Simulation summary

Crystal  Symmetry  Case  Theory  Remark  Result  measured
Cu2MnAl Heusler alloy  Fm-3m, cubic  -  GGA-PBE  -  spin moment of manganese 3.37 μB  ordered moment 3.7 μB (for Mn, 77 K, neutron diffraction)
spinel iron chromium sulfide  -  -  vdW-DF3-opt2  -  net spin moment 0.3 μ_B/atom  saturation moment per atom 0.227 μB (spinel)
LaSbS2Br2  P21/c, monoclinic  -  GGA-PBEsol  -  atomic volume 27 Å3/atom  volume 28.48 Å³/atom (diffraction)
Cs2MgSn3Se8  P212121, orthorhombic  lattice parameters and atomic positions from r2SCAN+rVV10  PBE0  -  calculated VBM–CBM gap 2.8 eV  band gap 1.92 eV (orthorhombic)
K2EuGeSe5  P21/c, monoclinic  -  LAK  -  atomic volume 30 Å3/atom  volume 29.22 Å³/atom (167 K, diffraction)
strontium nitrate  Pa-3, cubic  -  vdW-DF-cx  -  K_0 34 GPa  bulk modulus 33.7 GPa (at 293 K)
inverse spinel cobalt gallate  Imma, orthorhombic  -  HSE  -  total (electronic + ionic) dielectric constant 10  CoGa2O4 (spinel, Fd-3m): static permittivity 9.2 (single crystal, 0.2-9.2 GHz)
europium(II) oxide  Fm-3m, cubic  -  vdW-DF3-opt2  -  spin moment of europium 6.54 μB  ordered moment 6.9 μB (rock salt, for Eu)
PbBrF  P4/nmm  -  HSEsol  -  atomic volume 22 Å3/atom  volume 22.10 Å³/atom (diffraction)
NaCl-type strontium sulphide  -  -  BLYP  -  ε_∞ 4.43  electronic permittivity 4.36 (rock-salt)
lutetium mononitride  Fm-3m, cubic  -  HSE06+D3  -  calculated VBM–CBM gap 0.8 eV  band gap 1.55 eV (rock-salt)
C15 PrPt2  -  -  r²SCAN  -  E_f -1.1 eV per atom  -
orthorhombic barium bromide  Pnma, orthorhombic  lattice parameters and atomic positions from r2SCAN+rVV10  RPA  -  atomization energy per atom 3.95 eV per atom  cohesive energy 3.97 eV per atom
ε-iron monosilicide  P213, cubic  -  optB88-vdW  -  longitudinal wave velocity v_l 7.82 km s⁻¹; transverse speed of sound 4.61 km s⁻¹; T_D 681 K  Debye temperature 680 K (B20, from elastic constants)
Ba2BiInS5  Cmc21, orthorhombic  -  PBE0  -  calculated E_g^dir 3.48 eV  -
FeGa3  P42/mnm  -  MS2  -  E_f -0.2 eV per atom  formation enthalpy -99.2 kJ/mol, or -0.257 eV/atom (powder, 298 K, direct synthesis calorimetry)
Cs2HfF6  P-3m1  -  r2SCAN+D3  -  E_f -3.7 eV per atom  -
lead difluoride  Fm-3m, cubic  -  revPBE+D3  -  K_0 64 GPa  bulk modulus 60.17 GPa (fluorite, 298 K, adiabatic, from single-crystal elastic constants, resonance)
NaCl-type thulium monotelluride  -  explicit 4f valence electrons  GGA-PBEsol  -  net spin moment 0.6 μ_B/atom  -
Sr2ZnSn2OS6  P-421m, tetragonal  at the r2SCAN geometry  G0W0 and the Wannier-Mott model, for the lowest exciton, which may be dark or indirect  with the binding by the Wannier–Mott model  calculated optical (excitonic) gap 3.66 eV  band gap 3.52 eV
bytízite (Cu3SbSe3)  -  -  DFT-LDA  -  E_f -0.1 eV per atom  formation enthalpy -164 kJ/mol (powder, 298 K, EMF)
tetragonal Na3SbS4  P-421c  -  HSE06, corrected for spin-orbit coupling  -  calculated E_g^dir 3.16 eV  -
Nd3Ni13B2  P6/mmm, hexagonal  -  vdW-DF-cx  -  unit cell dimension a 4.967 Å; lattice parameter c 10.834 Å  a = 5.023 Å (298 K)
tetragonal potassium copper trifluoride  I4/mcm, tetragonal  -  AM05  in its own antiferromagnetic order  net spin moment 0.0 μ_B/atom  -